First-principles data

HgScAu in P-62m by HISS -> mean atomic volume 20 Å³/atom
Li2ZnSn in F-43m by MS0 -> mean atomic volume 16 Å³/atom; vs observed: Li2ZnSn (Fm-3m): volume 18.38 Å³/atom (diffraction)
BaCu2Al in R-3m by optB88-vdW+U -> mean atomic volume 23 Å³/atom
Cu3AuIn5Sn3 in Cm by DFT-r2SCAN -> mean atomic volume 22 Å³/atom
ordered PbSn2Cd0.5Hg0.5Te4 in Fmmm by PET-MAD-S 1.6 (machine-learned potential) -> mean atomic volume 32 Å³/atom
Pt3Ni4 in R3 by r2SCAN+rVV10 -> mean atomic volume 13 Å³/atom
Sc3Mn2IrSnGe2 in Amm2, uniaxial [010] strain of +4.5% by MACE-MPA-0 (machine-learned potential) -> mean atomic volume 18 Å³/atom
LiFeBr2I2 in C2, (001)-plane biaxial strain: +0.75% by SevenNet-0 (machine-learned potential) -> mean atomic volume 38 Å³/atom
Y2Al3Si2 in C2/m, (100)-plane biaxial strain: -2.4% by DFT-PBEsol -> mean atomic volume 18 Å³/atom; vs observed: unstrained Y2Al3Si2 (C2/m): volume 19.11 Å³/atom (293 K, diffraction)
MnAl2TiO6 in R3 by DFT-r2SCAN (remark: not the ground state) -> mean atomic volume 9 Å³/atom
GaBP2 in P3m1, (11-20)-plane biaxial strain: +0.8% by PET-MAD-S 1.6 (machine-learned potential) -> mean atomic volume 16 Å³/atom
Ti3Pd5 in P4/mmm by rev-vdW-DF2 -> mean atomic volume 15 Å³/atom